Simulation summary

formula, space group, case, theory, volume [Å³ per atom], measured
orthorhombic VRu₃ intermetallic, Pmm2, -, DFT-r2SCAN, 13.4, -
tetragonal GeSiO₄, I4₁md, under uniaxial strain of -1% in the [110] direction, DFT-r2SCAN, 8.5, -
monoclinic silver lead oxide Ag₂PbO₂, C2/c, -, AM05, 17.3, volume = 17.30 Å³/atom (diffraction)
orthorhombic Rh₂TiHfBa₂P₄, C222, -, r²SCAN-L, 21.5, -